CuHgSeCl [Pbam] by r2SCAN+rVV10 -> volume 23.4 Å³ per atom [expt.: volume 23.54 Å³/atom (diffraction)]
TaTiEuO$_6$ [P312] by r²SCAN (remark: the magnetic order is undecided) -> largest atomic moment 5.97 μB, magnetisation 0.61 T, lead of parallel spins over the best other order 0.0 meV per magnetic atom
Y$_2$CaSe$_4$ [Fd$\bar{3}$m] by r2SCAN+rVV10 -> volume 30.3 Å³ per atom
HgCo(SeCN)4 [I-4] by r²SCAN (remark: the magnetic order is undecided) -> largest atomic moment 2.39 μB, magnetisation 0.11 T, lead of parallel spins over the best other order 0.0 meV per magnetic atom